DFT results

- iron mononitride, (110)-oriented slab, thickness: approx. 9 Å: DFT-LDA calculated band gap 0.0 eV
- ordered AgIn₀.₅Ga₀.₅Se₂(100) surface in #82, d_slab = 15.0 Å: r²SCAN+rVV10 ionisation energy 5.9 eV
- NaO₃Br in #198: GGA-PBEsol me* 2.05 m_0
- Ni3Sn-type Ti₃In: GGA-PBE cell volume per atom 18 Å^3/atom
- α-germanium monosulfide, nanosheet, 2-layer-thick film: PBE0@PBE calculated lowest direct band-gap energy E_dir 2.960 eV [experiment: bulk GeS (Pnma): smallest direct gap = 1.6 eV (single crystal, room-temperature absorption)]
- ordered AlAs₀.₅P₀.₅(112̄0) surface in #156, d_slab = 9.9 Å: GGA-PBE electron affinity (EA) 3.9 eV
- Ti₂Rh in #140, Ag_Rh, dopant: Ag, 25%: r2SCAN meta-GGA mean density of states in a window of roughly ±0.4 eV centred on EF 1.464 states/eV per atom
- ordered Ge₀.₂₅Si₀.₇₅ in #10: HSE06@PBE calculated lowest direct band-gap energy E_dir 0.978 eV